Formula & Space group & System & measured & Method & Remark & Result \\
\hline
InGa4As3Sb2 & R3m & (11-20) surface, 6.3 Å film & - & HSE06 & - & computed minimum vertical band gap 0.934 eV \\
Li$_{5}$CuO$_{4}$ & C2/m & - & - & HSEsol & - & computed minimum vertical band gap 3.122 eV \\
(100) Ag$_{3}$PSe$_{4}$ surface & Pmn2$_{1}$ & 15.7-Å-thick slab & - & HSE06 & - & computed minimum vertical band gap 1.920 eV \\
La$_{2}$GeI$_{2}$ & R$\bar{3}$m & - & - & HISS & - & computed minimum vertical band gap 0.932 eV; hole eff. mass (directional harmonic avg.) 0.719 m_e \\
NaInSe2 & R-3m & (11-20) surface, 7.9 Å film & - & PBE0@PBE & - & computed minimum vertical band gap 3.315 eV \\
AuHS & Aem2 & ultrathin sheet, 2-layer-thick film & - & vdW-DF3-opt2 & - & computed minimum vertical band gap 1.616 eV \\
TiCoGe & Pnma & (100) surface, 6.1 Å film & - & HSE06 & doubtful & computed minimum vertical band gap 0.564 eV \\
(11$\bar{2}$0) CdHg$_{3}$ZnTe$_{5}$ surface & R3m & 9.1-Å-thick slab & - & r²SCAN+D3(BJ) & - & computed minimum vertical band gap 1.259 eV \\
(010) CuBiS$_{2}$ surface & Fdd2 & 9.7-Å-thick slab & bulk CuBiS2 (Pnma): band gap 1.65 eV & r²SCAN+D4 & doubtful: the cells may differ in a second way, such as a distortion that only some of them made, so their differences needn't come from the stated change & computed minimum vertical band gap 1.227 eV \\
(11$\bar{2}$0) NaBC surface & P6$_{3}$/mmc & 5.6-Å-thick slab & - & HSE06 & - & computed minimum vertical band gap 1.641 eV \\
Hg3Zn2Te5 & Imm2 & - & - & GW (G0W0@r²SCAN) & - & computed minimum vertical band gap 0.717 eV \\
vacancy-ordered double perovskite Cs2SnBr6 & Fm-3m & (111) surface, 18.7 Å film & - & r2SCAN & - & computed minimum vertical band gap 1.951 eV \\
(11$\bar{2}$0) lanthanum scandate surface & P$\bar{6}$m2 & 17.8-Å-thick slab & bulk LaScO3 (Pnma): band gap 6.0 eV (onset of optical conductivity) & HSE06 & - & computed minimum vertical band gap 2.648 eV \\
(110) Mg$_{2}$Nb$_{2}$O$_{7}$ surface & C2/m & 10.4-Å-thick slab & - & HSEsol & - & computed minimum vertical band gap 4.856 eV \\
(001) strontium selenate surface & I4$_{1}$/a & 12.1-Å-thick slab & - & HSE06 & - & computed minimum vertical band gap 5.775 eV \\
TlF & Pbcm & sheet, 1 layer & - & HSE06@PBE & - & computed minimum vertical band gap 4.561 eV \\
Bi2Sb4SeTe8 & C2/m & sheet, 1 layer & - & HSE06+D3(BJ) & - & computed minimum vertical band gap 1.337 eV; hole eff. mass (directional harmonic avg.) 0.409 m_e \\
Li2TlAsS4 & I-42m & (100) surface, 13.2 Å film & - & HSE06 & - & computed minimum vertical band gap 2.551 eV \\
(110) SnSiGe$_{2}$ surface & Imm2 & H-capped slab of thickness 11.8 Å & - & LAK & - & computed minimum vertical band gap 1.667 eV \\
germanium carbide & P2/m & ultrathin sheet, 3-layer-thick film & - & HSE06+D3(BJ) & - & computed minimum vertical band gap 1.282 eV \\
(010) Cu$_{2}$GeS$_{2}$Se surface & Imm2 & 22.4-Å-thick slab & - & r²SCAN+D3(BJ) & doubtful: the gap is so narrow that the bands may be crossed or inverted & computed minimum vertical band gap 0.063 eV \\
(10$\bar{1}$0) cadmium oxide surface & P6$_{3}$/mmc & 10.0-Å-thick slab & bulk CdO (Fm-3m): smallest direct gap 2.28 eV & LDA & - & computed minimum vertical band gap 0.508 eV \\
(110) Cu$_{2}$HgGeS$_{2}$Se$_{2}$ surface & Fmm2 & 8.4-Å-thick slab & - & HSE06 & - & computed minimum vertical band gap 0.257 eV \\
CsLi2Sb & Pmmn & - & - & r²SCAN+SOC & - & computed minimum vertical band gap 1.192 eV \\
(001) lanthanum vanadate surface & I4$_{1}$/a & 11.9-Å-thick slab & - & HISS+SOC & - & computed minimum vertical band gap 5.349 eV \\
CsPSSe2 & Immm & (110) surface, 5.7 Å film & - & r2SCAN & - & computed minimum vertical band gap 1.972 eV \\
SrInP & Pnma & (100) surface, 3.7 Å film & - & SCAN+rVV10 & - & computed minimum vertical band gap 0.621 eV \\
Pt3SeS5 & Cm & sheet, 2 layers & - & N12-SX & - & computed minimum vertical band gap 2.018 eV \\
TaS$_{2}$H & R3m & ultrathin sheet, 2-layer-thick film & - & SCAN & - & computed minimum vertical band gap 2.696 eV \\
(001) Ti$_{2}$GeO$_{6}$ surface & P4$_{2}$/mnm & 17.6-Å-thick slab & - & HSE06 & - & computed minimum vertical band gap 3.025 eV \\
(10$\bar{1}$0) NaIrS$_{2}$ surface & P$\bar{3}$m1 & 15.7-Å-thick slab & - & HSEsol & - & computed minimum vertical band gap 1.162 eV \\
(100) lead diselenide surface & I4/mcm & 12.8-Å-thick slab & - & HSE06 & - & computed minimum vertical band gap 1.038 eV \\